With r²SCAN, we obtain for MnZn$_{3}$Te$_{4}$ in P$\bar{4}$2m a cell volume per atom of 29.3 Å³ per atom.

Calculations on PtNi in R$\bar{3}$m with optB86b-vdW yield a DOS within ~0.2 eV of E$_{F}$ of 1.504 states/eV per atom, a Fermi-surface average of v$_{F}$ of 3.239 10⁵ m/s, a near-E$_{F}$ spin polarization of -63.50 % and a maximum local spin moment of 0.751 μ_B. As measured, Ni0.5Pt0.5 (alloy, Fm-3m) has an ordered moment of 0.28 μB (for Ni, magnetic diffuse neutron scattering).

With OFR2, we obtain for cobalt disilicide in P4/mmm a heat of formation of -0.32 eV/atom. Experimentally, CoSi2 (Fm-3m) has a formation enthalpy of -100 kJ/mol.

With PBEsol+DMFT, we obtain for MoMn$_{5}$ in C2/m a theoretical VBM–CBM gap of 0.00 eV.

Calculations on Pb2In2STe4 in R3m with r2SCAN+rVV10 yield a heat of formation of -0.42 eV/atom.

Calculations on wurtzite cadmium sulfide (+1% uniaxial strain along [0001]) with r²SCAN yield an E$_{strain}$ of 0.512 meV/atom and a uniaxial tensile stress (negative in compression) of 0.654 GPa.

With mBEEF, we obtain for BaZn4Si3 in P4/mmm (remark: doubtful: it includes the strain energy of another functional's geometry) a heat of formation of -0.11 eV/atom.

With optB88-vdW, we obtain for alpha-hafnium (+1% biaxial strain in the (10-10) plane, other dimensions held) a DOS within ~0.2 eV of E$_{F}$ of 0.838 states/eV per atom, a Fermi-surface average of v$_{F}$ of 3.832 10⁵ m/s, an E$_{strain}$ of 3.618 meV/atom and an average in-plane normal stress (+ tensile, − compressive) of 2.626 GPa.